DFT results

B2NP(11-20) surface (space group R3m, #160), thickness t = 8.7 Å by revPBE => electron affinity 4.48 eV
YSc2N3 (space group I4/mmm), (110) surface, 6.9 Å film by GGA-PBE (remark: doubtful: the gap is so narrow that the bands may be crossed or inverted) => computed smallest direct gap 0.118 eV
zincblende InN(110) surface, thickness t = 10.6 Å by GGA-PBE => electron affinity 4.74 eV [expt.: InN (P63mc): electron affinity 5.8 eV]
InScO3(11-20) surface (space group P3m1, #156), thickness t = 8.4 Å by HSE => computed band gap 3.51 eV
Ti5CN4 (space group Immm), (010) surface, 4.3 Å film by r²SCAN => density of states within about 0.2 eV of the Fermi level 0.473 states/eV per atom
HfNbAlC (space group P-3m1, #164) by PET-OMAD-S (machine-learned potential) => formation energy -0.64 eV/atom
B2 ScAg(110) surface, thickness t = 7.2 Å by MACE-MPA-0 (machine-learned potential) => surface energy 1.08 J/m2
CoNi3Si8 (space group Cmmm, #65), V_{Si} (q = 0) center (next to 2 Co, 2 Ni and 6 Si), 24-atom cell, μi = μi(pure element) by PET-OMat-S (machine-learned potential) => formation energy 1.61 eV
ordered PtSSe0.5Te0.5 (space group Pm, #6), Sb_{Te} center, 1/8 substitution by r2SCAN+D3(BJ)-ATM (remark: doubtful: it includes the strain energy of another functional's geometry) => substitution energy -0.18 eV
Ru3IrO8 (space group C2/m) by GGA-PBE => lattice constant a 9.046 Å, lattice constant b 6.288 Å, lattice constant c 4.524 Å
CoFe3(110) surface (space group P4/mmm, #123), thickness t = 7.9 Å by MEAM (force field) => surface energy 2.31 J/m2
alpha-Ti2O3(0001) surface, thickness t = 9.3 Å by GGA-PBE => work function 3.21 eV [expt.: Ti2O3 (R-3c): work function 3.9 eV (single crystal, (10-12) face, UHV cleaved)]
lonsdaleite Si(11-20) surface, 3.8 Å layer with hydrogen surface passivation by GGA-PBEsol => distance between the film's outermost nuclei other than H 1.888 Å, shortest distance between two atoms other than H 2.339 Å
ScAlO3 (space group R-3, #148) by r²SCAN => lattice constant a 5.035 Å, lattice constant c 13.76 Å, density 3.956 g/cm³, mean distance to the nearest neighbour 1.919 Å, shortest distance between two atoms 1.890 Å [expt.: ScAlO3 (perovskite, Pnma): density 4.28 g/cm³]
AlB4P5 (space group Cm, #8), V_{B} (q = 0) center (site 2 of 4), supercell of 30 atoms by GGA-PBE => computed gap between filled and empty levels 0.000 eV
KMgBi(100) surface (space group P4/nmm, #129), thickness t = 7.3 Å by HSE06@PBE => electron affinity 3.04 eV
HInO2(100) surface (space group Pmn21, #31), thickness t = 9.9 Å by r²SCAN => ionization potential 6.78 eV
GaNbO4(100) surface (space group I-4m2, #119), thickness t = 3.8 Å by r²SCAN => ionization potential 8.17 eV
ordered Zr0.75Hf0.25Se2, Cl_{Se} center (site 2 of 6) in a sheet, 1/24 substitution by DFT-LDA (remark: doubtful) => work function 5.05 eV
YInO3 (space group R32, #155), V_{O} (q = 0) center (site 2 of 2), supercell of 30 atoms by GGA-PBEsol => computed widest gap near the Fermi level 1.228 eV, computed gap between filled and empty levels 1.228 eV [expt.: undoped YInO3 (P63cm): band gap 3.8 eV (powder, diffuse reflectance edge)]
LaOI (space group P4/nmm, #129), free-standing 2D crystal, layer count 2 by vdW-DF-cx => cleavage energy 0.30 J/m2
In4Ga2Se5S (space group Cm, #8), free-standing 2D crystal, 1 ML by r2SCAN+D4 (remark: doubtful) => ionization potential 6.21 eV
Cs2O(11-20) surface (space group R-3m, #166), thickness t = 4.3 Å by HSE06@PBE => computed band gap 1.96 eV [expt.: bulk Cs2O (R-3m): band gap 2.0 eV (approximate)]
CdCl2 (space group P-4m2, #115), free-standing 2D crystal, layer count 3 by PBE+D3(BJ) => electron effective mass 0.42 m_e